wurtzite BeO was studied in revPBE, where its elastic stiffness c33 equals 443 GPa, its elastic stiffness c44 equals 134 GPa and its elastic stiffness c66 equals 151 GPa. Measurements on BeO (P63mc) find a C33 of 494 GPa (bromellite, 298 K), a C44 of 153 GPa (bromellite) and a C66 of 167 GPa (from X-ray data). Within DFT-r2SCAN, MgCr2O4 in Cmcm is found to have an elastic stiffness c33 of 386 GPa, an elastic stiffness c44 of 132 GPa and an elastic stiffness c66 of 130 GPa. pyrochlore Y2Ti2O7 in Fd-3m was studied in MS2, where its elastic stiffness c33 equals 356 GPa, its elastic stiffness c44 equals 104 GPa and its elastic stiffness c66 equals 104 GPa. Experimentally, it has a C44 of 97.2 GPa (at room temperature, by resonant ultrasound spectroscopy, on a single crystal). α-MoSi2 in I4/mmm was studied in B3LYP, where its elastic stiffness c33 equals 480 GPa, its elastic stiffness c44 equals 190 GPa and its elastic stiffness c66 equals 177 GPa. When it is measured, the C33 is 514 GPa (C11b, single crystal, 0 K values), the C44 is 204.2 GPa and the C66 is 200 GPa (C11b, single crystal, 0 K values). rock-salt TaC in Fm-3m was studied in B3LYP, where its elastic stiffness c33 equals 688 GPa, its elastic stiffness c44 equals 194 GPa and its elastic stiffness c66 equals 194 GPa. Experimentally, TaC (Fm-3m) has a C44 of 153 GPa (B1, single crystal, ultrasonics). Within revPBE+D3, LaNiO2 in P4/mmm is found to have an elastic stiffness c33 of 243 GPa, an elastic stiffness c44 of 45.2 GPa and an elastic stiffness c66 of 78.0 GPa. Within BLYP, rock-salt LaS in Fm-3m is found to have an elastic stiffness c33 of 162 GPa, an elastic stiffness c44 of 22.8 GPa and an elastic stiffness c66 of 22.8 GPa. Within r2SCAN+D4, matlockite-type PbBrF is found to have an elastic stiffness c33 of 41.9 GPa, an elastic stiffness c44 of 21.6 GPa and an elastic stiffness c66 of 31.0 GPa. fluorite CaF2 was studied in r2SCAN+rVV10, where its elastic stiffness c33 equals 176 GPa, its elastic stiffness c44 equals 36.6 GPa and its elastic stiffness c66 equals 36.6 GPa. Experimentally, CaF2 (Fm-3m) has a C44 of 34.09 GPa (single crystal, 273.1 K) and a C66 of 33.8 GPa (fluorite, single crystal). Within DFT-r2SCAN, rock salt YbS is found to have an elastic stiffness c33 of 182 GPa, an elastic stiffness c44 of 42.3 GPa and an elastic stiffness c66 of 42.3 GPa. Within DFT-HSE06, zircon DyVO4 is found to have an elastic stiffness c33 of 332 GPa, an elastic stiffness c44 of 50.4 GPa and an elastic stiffness c66 of 19.2 GPa. Measurements on it find a C66 of 15 GPa (tetragonal I4_1/amd, 298 K, Brillouin scattering). Within DFT-r2SCAN, iron oxide (Fe4O5) in No. 63 is found to have an elastic stiffness c33 of 286 GPa, an elastic stiffness c44 of 74.1 GPa and an elastic stiffness c66 of 85.5 GPa. Within vdW-DF2, chalcopyrite CuAlS2 in No. 122 is found to have an elastic stiffness c33 of 96.6 GPa, an elastic stiffness c44 of 45.6 GPa and an elastic stiffness c66 of 44.3 GPa. Within rev-vdW-DF2, half-Heusler ZrCoSb is found to have an elastic stiffness c33 of 276 GPa, an elastic stiffness c44 of 67.8 GPa and an elastic stiffness c66 of 67.8 GPa. Within rev-vdW-DF2, intermetallic YAl2 in No. 227 is found to have an elastic stiffness c33 of 176 GPa, an elastic stiffness c44 of 57.7 GPa and an elastic stiffness c66 of 57.7 GPa. Within BEEF-vdW, lanthanum zirconium oxide (La2Zr2O7) in No. 227 is found to have an elastic stiffness c33 of 258 GPa, an elastic stiffness c44 of 84.0 GPa and an elastic stiffness c66 of 84.0 GPa. Within revTPSS, chalcopyrite ZnSiP2 in I-42d is found to have an elastic stiffness c33 of 135 GPa, an elastic stiffness c44 of 69.7 GPa and an elastic stiffness c66 of 67.4 GPa. cubic CeO2 was studied in optB86b-vdW, where its elastic stiffness c33 equals 341 GPa, its elastic stiffness c44 equals 55.3 GPa and its elastic stiffness c66 equals 55.3 GPa. As measured, it has a C44 of 60 GPa (Brillouin scattering). chalcopyrite CuGaTe2 was studied in DFT (LDA), where its elastic stiffness c33 equals 86.1 GPa, its elastic stiffness c44 equals 38.7 GPa and its elastic stiffness c66 equals 39.4 GPa. Within vdW-DF2, cubic perovskite KZnF3 is found to have an elastic stiffness c33 of 115 GPa, an elastic stiffness c44 of 31.2 GPa and an elastic stiffness c66 of 31.2 GPa. When it is measured, the C44 is 38.1 GPa. Within revPBE, α-Sr3(PO4)2 is found to have an elastic stiffness c33 of 132 GPa, an elastic stiffness c44 of 25.5 GPa and an elastic stiffness c66 of 29.1 GPa. Within optB88-vdW, scheelite-type ZrGeO4 is found to have an elastic stiffness c33 of 301 GPa, an elastic stiffness c44 of 73.0 GPa and an elastic stiffness c66 of 97.0 GPa. Ca1 H2 O2 in No. 164 was studied in r2SCAN+D3, where its elastic stiffness c33 equals 54.6 GPa, its elastic stiffness c44 equals 14.9 GPa and its elastic stiffness c66 equals 38.2 GPa. As measured, it has a C33 of 33.6 GPa (portlandite, single crystal, Brillouin spectroscopy), a C44 of 12 GPa (single crystal, Brillouin scattering) and a C66 of 36.3 GPa (single crystal, Brillouin scattering). Within DFT-PBEsol, khatyrkite (CuAl2) is found to have an elastic stiffness c33 of 193 GPa, an elastic stiffness c44 of 30.2 GPa and an elastic stiffness c66 of 48.7 GPa.